{"formula": "Cs2NaYCl6", "sg": "Fm-3m", "xc": "DFT-PBEsol", "shear modulus (Hill average) [GPa]": 11.39, "Young's modulus (Hill average) [GPa]": 28.92, "elastic constant C11 [GPa]": 42.95, "elastic constant C12 [GPa]": 9.85, "elastic constant C44 [GPa]": 8.84}
{"formula": "Mg3Bi2", "sg": "P-3m1", "case": "on the lattice of Mg3Sb2", "xc": "DFT (LDA)", "shear modulus (Hill average) [GPa]": 19.69, "Young's modulus (Hill average) [GPa]": 53.05, "elastic constant C11 [GPa]": 83.12, "elastic constant C12 [GPa]": 55.60, "elastic constant C13 [GPa]": 37.67, "elastic constant C33 [GPa]": 92.52, "expt.": "unstrained Mg3Bi2 (P-3m1): shear modulus 13.4 GPa (resonant ultrasound spectroscopy), Young's modulus 36 GPa (by resonant ultrasound spectroscopy)"}
{"formula": "LaCuO2", "sg": "C2/m", "xc": "DFT-PBEsol", "remark": "doubtful: it relaxed to a cell whose proportions differ from the given one's by over 8%", "shear modulus (Hill average) [GPa]": 26.85, "Young's modulus (Hill average) [GPa]": 74.49, "elastic constant C11 [GPa]": 165.2, "elastic constant C12 [GPa]": 71.21, "elastic constant C13 [GPa]": 80.67, "elastic constant C33 [GPa]": 205.0}
{"formula": "Sc4C3", "sg": "R-3m, no. 166", "xc": "DFT-PBEsol", "shear modulus (Hill average) [GPa]": 41.42, "Young's modulus (Hill average) [GPa]": 111.7, "elastic constant C11 [GPa]": 174.4, "elastic constant C12 [GPa]": 106.1, "elastic constant C13 [GPa]": 89.65}
{"formula": "AlInP2", "sg": "P-4m2, no. 115", "xc": "DFT-PBE", "shear modulus (Hill average) [GPa]": 38.34, "Young's modulus (Hill average) [GPa]": 97.44, "highest zone-centre vibration of the computed cell [cm⁻¹]": 398.4, "energy of mixing from InP and AlP in the F-43m structure [meV/atom]": 15.57, "Poisson's ratio (Hill average)": 0.271, "longitudinal speed of sound in a polycrystal [km/s]": 5.812}
{"formula": "LiIO3", "sg": "P63", "xc": "DFT-PBEsol", "shear modulus (Hill average) [GPa]": 27.82, "Young's modulus (Hill average) [GPa]": 67.55, "elastic constant C11 [GPa]": 96.38, "elastic constant C12 [GPa]": 34.72, "elastic constant C13 [GPa]": 12.67, "expt.": "shear modulus 22.4 GPa, Young's modulus 55 GPa, C11 83 GPa (α, hexagonal, single crystal, 293 K, ultrasonic), C12 39 GPa (α, hexagonal, single crystal, 293 K, ultrasonic), C13 9.25 GPa (hexagonal, single crystal, 298 K, constant electric field)"}
{"formula": "NbRuGa2", "sg": "I-4m2, no. 119", "xc": "PET-OMat-S (machine-learned potential)", "shear modulus (Hill average) [GPa]": 30.50, "Young's modulus (Hill average) [GPa]": 86.07, "elastic constant C11 [GPa]": 186.3, "elastic constant C12 [GPa]": 169.3, "elastic constant C13 [GPa]": 133.3, "elastic constant C33 [GPa]": 208.5}
{"formula": "YGaN2", "sg": "P3m1, no. 156", "xc": "DFT-PBEsol", "shear modulus (Hill average) [GPa]": 37.25, "Young's modulus (Hill average) [GPa]": 102.0, "elastic constant C11 [GPa]": 188.1, "elastic constant C12 [GPa]": 91.75, "elastic constant C13 [GPa]": 106.7}